DFT results

Ge4SSe2Te [Pm], +4.5% [001] uniaxial strain by HSE06 -> calculated band gap 0.89 eV
BiI3 [P-3], ε_biax = +3.6% in the (0001) plane, all other strains zero by HSE06@PBE -> calculated band gap 3.06 eV; vs measured: unstrained BiI3 (R-3): band gap 1.67 eV
Hf2TiCN2 [P-3m1] by PBE -> calculated band gap 0.00 eV
BaAgAs [P63/mmc], -3% biaxial strain in the (10-10) plane by HSEsol -> calculated band gap 0.58 eV
anti-CdCl2-type Cs2O, at 6 GPa by HSE06@PBE -> calculated band gap 3.44 eV; vs measured: Cs2O (R-3m) at ambient pressure: band gap 2.0 eV (approximate)
β-SiC, +3% strain along [110], no Poisson relaxation by GW (G₀W₀@PBE) -> calculated band gap 2.02 eV; vs measured: unstrained SiC (β (cubic, diamond-type), F-43m): band gap 2.2 eV
Na2Li2OSe [R3m] by HSE06@PBE -> calculated band gap 2.59 eV
V2W3 [C2/m], +1.2% [001] uniaxial strain by PBE -> calculated band gap 0.00 eV
KSn3P3 [Pnma] by HSE06@PBE -> calculated band gap 1.58 eV
In3AlO6 [R3] by PBE0@PBE -> calculated band gap 3.78 eV
Cu2GaAlO4 [P-3m1] by r2SCAN -> calculated band gap 1.72 eV; vs measured: CuAl0.5Ga0.5O2 (alloy, R-3m): band gap 2.84 eV (optical absorption)
Ba4PdO6 [R-3c], +2.4% biaxial strain in the (10-10) plane, other dimensions held by PBEsol -> calculated band gap 1.26 eV
ZnGaAlO4 [Imma], +1.5% biaxial strain in the (100) plane by PBE0@PBE -> calculated band gap 5.57 eV
InAlO3 [P63/mmc], at 3 GPa by HSE06@PBE -> calculated band gap 3.86 eV
CdHgSSe [R3m], under biaxial strain of -1.5% in the (0001) plane by HSE06 -> calculated band gap 0.79 eV
Mg3Zn5Te8 [Pmm2], Pmm2 atomic arrangement with 54% mixed pairs by HSE06@PBE -> calculated band gap 2.27 eV
SrH4O3 [Pmc21], under biaxial strain of -1.6% in the (100) plane by HSE06@PBE -> calculated band gap 6.25 eV
Ga4AsP3 [P-43m], -2.4% [110] uniaxial strain by LDA -> calculated band gap 0.93 eV; vs measured: GaP0.75As0.25 (alloy, F-43m): band gap 2.12 eV (300 K, indirect, single-crystal epitaxial film, optical measurement)
Ga2AlSb3 [I-4m2] by LDA -> calculated band gap 0.50 eV
Cs2TaNbS6 [Fm-3m] by optB88-vdW -> calculated band gap 0.00 eV
RbLaAsCl [R3m] by PBE -> calculated band gap 1.77 eV
CsSnCl3 [Pm-3m], at the lattice parameters of CsSnBr3 by HSE06 -> calculated band gap 2.08 eV; vs measured: unstrained CsSnCl3 (cubic perovskite, Pm-3m): band gap 2.83 eV (powder, 300 K, UV-visible diffuse reflectance)
ScInS2Te [Imm2] by optB86b-vdW -> calculated band gap 1.59 eV
ZrMoSiN [R3m] by PBE -> calculated band gap 0.00 eV
LuFe6Ge3Si3 [P-6m2], spins alternating (0001) planes by PBE -> calculated band gap 0.00 eV
LaYAl2O6 [R32], -2.4% biaxial strain in the (0001) plane by LAK -> calculated band gap 5.22 eV
Ba2PbHf3O9 [P4/mmm], at 5 GPa by HSE06@PBE -> calculated band gap 5.02 eV
Ta2O5 [Pmm2], under biaxial strain of +2% in the (001) plane by PBE -> calculated band gap 1.87 eV; vs measured: unstrained Ta2O5 (phase not stated): band gap 4.0 eV (approximate)
W3MoSe8 [Pmm2] by HSE06 -> calculated band gap 1.43 eV
NaHF2 [R-3m] by r2SCAN+D4 -> calculated band gap 7.88 eV
NaYSeTe [R3m] by HSE06@PBE -> calculated band gap 2.13 eV
HfZrSnS6 [P3m1], under biaxial strain of -2% in the (0001) plane by HSE06@PBE -> calculated band gap 1.65 eV